DFT results

rock-salt titanium carbide (#225) by GFN1-xTB (tight binding) => volume 9.8 Å³ per atom; vs expt.: volume = 10.13 Å³/atom (diffraction)
NbCoSi (#216) by rSCAN => volume 14.6 Å³ per atom